Crystal & Space group & System & Method & Remark & Result & lab value \\
\hline
monoclinic Os2P2Yb & #11 & - & r2SCAN & - & volume 18.2 Å³ per atom & - \\
orthorhombic Rh & #38 & - & r2SCAN & - & computed E_g 0.00 eV & Rh (Fm-3m): band gap 0 eV (a metal, no gap) \\
chalcopyrite BCuS2 & - & - & r2SCAN & - & E_f -0.45 eV per atom & - \\
cubic C3NTa4 & #221 & H_i center & r2SCAN & - & H–host binding energy for a single guest atom -2.19 eV; relaxation volume Ω_rel of an interstitial hydrogen atom 4.2 Å^3; change in total cell magnetisation on addition of one hydrogen atom 0.00 μB & - \\
orthorhombic O3TlV & #57 & - & HSE06 & - & computed E_g 3.89 eV & - \\
rhombohedral KN2Se2Zr2 & #166 & - & r2SCAN & - & net spin moment 0.00 μB per atom & - \\
tetragonal AgMo2O7 & #113 & - & r2SCAN+U & - & E_f -1.49 eV per atom & - \\
HfZr3Si5Se & Cmcm & - & r2SCAN & - & E_f -0.92 eV per atom & - \\
orthorhombic Be3MgTe6Zn2 & #33 & - & r2SCAN+rVV10 & - & E_f -0.56 eV per atom & - \\
Pt7Ge & Fm-3m & (111) surface & r2SCAN & - & specific surface energy 1.48 J/m2 & - \\
triclinic HgI12Mg2Sn3(001) slab & #2 & - & r2SCAN & - & VBM depth below vacuum 5.90 eV & - \\
tetragonal Co5Pt6Si & #123 & - & r2SCAN & the magnetic order is undecided & maximum on-site magnetic moment 2.22 μB; saturation magnetization 0.86 T; absolute value of the spin polarization at E_F 50 %; ferromagnetic stabilization energy relative to the lowest competing magnetic order 2.6 meV per magnetic atom & - \\